DFT results

We ran DFT-r2SCAN on KPaO3 (space group Pm-3m) and found that its atomic volume is 16.5 Å³ per atom.
We ran DFT-r2SCAN on CsRb₂ (space group #227) and found that its atomic volume is 107.4 Å³ per atom.
When CsNdZnTe₃ (space group #63) is calculated with DFT-r2SCAN, the atomic volume is 38.6 Å³ per atom. Measurements on it find a volume of 36.83 Å³/atom (153 K, diffraction).
We ran DFT-PBEsol on Nd₂CuGa₃ (space group #44) and found that its atomic volume is 21.3 Å³ per atom.
When β-silver telluride is calculated with r2SCAN+rVV10, the atomic volume is 22.5 Å³ per atom. When it is measured, the volume is 22.61 Å³/atom (diffraction).
We ran r2SCAN+rVV10 on Ca3SiO4(O2) (space group C2/c) and found that its atomic volume is 12.9 Å³ per atom.
We ran DFT-r2SCAN on Ta₁₅C₁₃ (space group #71) and found that its atomic volume is 11.7 Å³ per atom.
When PtGeSbS₄Cl₃ (space group #2) is calculated with r2SCAN+rVV10, the atomic volume is 24.2 Å³ per atom.
We ran DFT-r2SCAN on Mn7Ge3O20 (space group Cm) and found that its atomic volume is 12.2 Å³ per atom.
We ran r2SCAN+U on CuMg₁₅Ni₁₆O₃₂ (space group #139) and found that its atomic volume is 9.2 Å³ per atom.
We ran DFT-r2SCAN on Ag₂CdSiS₄ (space group #82) and found that its atomic volume is 22.3 Å³ per atom.
We ran DFT-r2SCAN on orthorhombic SRO and found that its atomic volume is 12.1 Å³ per atom. As measured, it has a volume of 12.08 Å³/atom (diffraction).
When Hf₃Ni₇ (space group #2) is calculated with DFT-r2SCAN, the atomic volume is 13.3 Å³ per atom.
When iridium(III) oxide (space group #167) is calculated with DFT-HSE06, the atomic volume is 10.8 Å³ per atom.
We ran r2SCAN+rVV10 on CaY₂Te₄ (space group #166) and found that its atomic volume is 33.8 Å³ per atom.
When Mn4PbGe (space group P4/nmm) is calculated with DFT-r2SCAN, the atomic volume is 17.7 Å³ per atom.
When Gd₄CuHf₂O₁₂ (space group #2) is calculated with DFT-r2SCAN, the atomic volume is 13.1 Å³ per atom.
When FeNi₃Pd₂ (space group #12) is calculated with DFT-r2SCAN, the atomic volume is 12.5 Å³ per atom.
We ran DFT-PBEsol on Pt₂SnSi (space group #11) and found that its atomic volume is 17.4 Å³ per atom.
We ran DFT-r2SCAN on TaPd₃ (space group #194) and found that its atomic volume is 15.2 Å³ per atom. In the lab, TaPd3 (I4/mmm) shows a volume of 15.01 Å³/atom (diffraction).
We ran DFT-r2SCAN on Na2Li9Ti19WB48 (space group P6/mmm) and found that its atomic volume is 10.1 Å³ per atom.
We ran r2SCAN+rVV10 on Rb₂PdTe₂ (space group #71) and found that its atomic volume is 34.7 Å³ per atom.
When Mo₉O₂₆ (space group #13) is calculated with r2SCAN+U, the atomic volume is 14.3 Å³ per atom. As measured, Mo9O26 (P2/c) has a volume of 13.86 Å³/atom (diffraction).
We ran HSE06+D3 on Ca₄Cd₅O₈(OH)F (space group #164) and found that its atomic volume is 12.5 Å³ per atom.
We ran r2SCAN+D4 on AgCuSb₂S₄ (space group #15) and found that its atomic volume is 22.6 Å³ per atom.
We ran r2SCAN+rVV10 on ZnBe₃Te₄ (space group #160) and found that its atomic volume is 23.8 Å³ per atom.
We ran DFT-r2SCAN on BiTiRuO₆ (space group #149) and found that its atomic volume is 12.7 Å³ per atom.
When TiWO₄ (space group #10) is calculated with r2SCAN+U, the atomic volume is 11.0 Å³ per atom.
When Zr₂Co₃Al (space group #194) is calculated with DFT-r2SCAN, the atomic volume is 14.5 Å³ per atom.
We ran r2SCAN+rVV10 on Na2Th2Ir5Si5 (space group P4/mmm) and found that its atomic volume is 19.1 Å³ per atom.
We ran DFT-r2SCAN on Ta₈Cu₇Hg₂ (space group #139) and found that its atomic volume is 15.7 Å³ per atom.
When Sc₂₉S₃₅ (space group #148) is calculated with r2SCAN+rVV10, the atomic volume is 19.2 Å³ per atom.